DFT results

formula	symmetry	case	functional	remark	result	measured
Mg2Sb3As	C2	-	SevenNet-0 (machine-learned potential)	-	ΔEf -0.2 eV atom⁻¹	-
Mo2SSe2Te	P3m1	-	rev-vdW-DF2	-	volume 21 A^3/atom	-
gamma TiAl	-	uniaxially strained by -2% along [001]	DFT (PBEsol)	-	density of states within about 0.2 eV of the Fermi energy 0.900 states/eV per atom; avg. Fermi velocity vF 3.676 10⁵ m/s; elastic strain energy 2.003 meV atom⁻¹; uniaxial stress σ (positive in tension) -2.001 GPa	-
GaAlIn2NAs3	Pmm2	-	optB88-vdW	-	ΔEf -0.2 eV atom⁻¹	-
ZnGeTe2	R3m	-	r²SCAN+rVV10	-	electron effective mass 0.21 mₑ	-
ScZrV2Sb2	I4mm	-	r²SCAN+SOC	-	volume 19 A^3/atom	-
Ba2ScO3	Immm	uniaxially strained by +0.75% along [001]	r2SCAN meta-GGA	-	density of states within about 0.2 eV of the Fermi energy 0.121 states/eV per atom; elastic strain energy 0.414 meV atom⁻¹; uniaxial stress σ (positive in tension) 0.946 GPa	-
BaSrCa2O2S2	P3m1	-	r²SCAN+D3(BJ)	-	ΔEf -2.7 eV atom⁻¹	-
CdZnIn4O8	R3m	-	r²SCAN-L	-	computed VBM–CBM gap 0.7 eV	-
AgBa2ReO6	Fm-3m	-	MACE-MPA-0+D3(BJ) (machine-learned potential)	-	volume 15 A^3/atom	-
Hf2SnS3Se3	P3m1	-3% biaxial strain parallel to (0001)	BEEF-vdW	-	elastic strain energy 20.82 meV atom⁻¹; average of the two in-plane principal stresses (tension taken as positive) -4.372 GPa	-
CuAlSe2	P4_2/m	-	SOGGA	-	wavenumber of the lowest-lying optical phonon at the Brillouin zone centre (negative if imaginary) 33.85 cm^-1	-
SrIn2I4	C2/m	-1.6% biaxial strain parallel to (010)	r²SCAN+rVV10	-	volume 41 A^3/atom	-
OsSbS	P21/c	on the lattice of FeSbS	DFT-LDA	-	computed minimum direct energy gap 1.652 eV	unstrained OsSbS (P21/c): band gap 1.2 eV (thermal gap, from data above 700 K, resistivity vs temperature)
FeSn4	I4/mmm	-	DFT (PBEsol)	-	density of states within about 0.4 eV of the Fermi energy 0.623 states/eV per atom; G_Hill 44.64 GPa; Young's modulus (Voigt–Reuss–Hill average) 112.3 GPa; highest zone-center phonon frequency of the computed cell 228.8 cm^-1; Poisson's ratio νH in the Hill approximation 0.258; polycrystalline longitudinal sound velocity 4.178 km/s	-
Al3PAs2	I-4m2	at a pressure of 3 GPa	mBJ	-	computed VBM–CBM gap 2.1 eV	-
orthorhombic perovskite YInO3	-	-	r²SCAN+D3(BJ)	-	computed minimum direct energy gap 3.491 eV	-
MgZn5O6	P3m1	-	MACE-MPA-0+D3(BJ) (machine-learned potential)	-	ΔEf -1.8 eV atom⁻¹	-
Fr3HBrCl	C2/m	-	r2SCAN meta-GGA	-	ΔEf -1.5 eV atom⁻¹	-
NiSn4	I4/mmm	+1.2% biaxial strain parallel to (001)	optB88-vdW	-	density of states within about 0.2 eV of the Fermi energy 0.525 states/eV per atom; elastic strain energy 2.595 meV atom⁻¹; average of the two in-plane principal stresses (tension taken as positive) 1.455 GPa	-
BeAu2Br4	I-42m	-	DFT (PBEsol)	-	ΔEf -0.4 eV atom⁻¹	-
CsScSeTe	R3m	lattice parameters set to CsYSeTe values	rSCAN	-	computed minimum direct energy gap 1.825 eV	-
Sc2CF2	P-3m1	-	r2SCAN meta-GGA	-	crystallographic density Dx 3.700 g/cm³; mean distance to the closest neighbouring atom 2.213 Å; a-axis lattice constant 3.291 Å; unit cell dimension c 6.694 Å; average Sc-site bond length (7 nearest neighbors) 2.357 Å	-
VTaMoRu	P4mm	-	SevenNet-l3i5 (machine-learned potential)	-	volume 15 A^3/atom	-
ZrCu2Cd	Fm-3m	-	WC	-	density of states within about 0.2 eV of the Fermi energy 0.367 states/eV per atom; avg. Fermi velocity vF 5.423 10⁵ m/s	-
BaSrZnTeO6	Cm	-	SevenNet-0 (machine-learned potential)	-	volume 14 A^3/atom	-
ZnN6	P2_1/c	+1.5% biaxial strain parallel to (100)	rVV10	-	volume 14 A^3/atom	-
TiSe	P-6m2	lattice parameters set to TiS values	PBEsol+DMFT	-	max. long-lived d moment (PM state) 0.034 Bohr magnetons; largest instantaneous d-shell magnetic moment 1.609 Bohr magnetons; effective mass enhancement 1.210	-
NaInGeO4	I-4	-	MACE-MPA-0 (machine-learned potential)	-	volume 17 A^3/atom	-
3R-CuInO2	-	+1.5% strain along [11-20], no Poisson relaxation	MACE-MPA-0 (machine-learned potential)	without LO-TO splitting	highest phonon wavenumber at q = 0 (without LO–TO splitting) 572 cm^-1	unstrained CuInO2 (3-layer polytype, R-3m): highest zone-centre phonon 678 cm⁻¹ (powder, Raman)
BaMg2Sb2	C2/c	-	HSE06 hybrid DFT	doubtful: it includes the strain energy of another functional's geometry	relative total energy (I4/mmm phase taken as zero) 55.01 meV atom⁻¹	-
RuPt	R-3m	-	SevenNet-l3i5 (machine-learned potential)	-	wavenumber of the lowest-lying optical phonon at the Brillouin zone centre (negative if imaginary) 52.59 cm^-1	-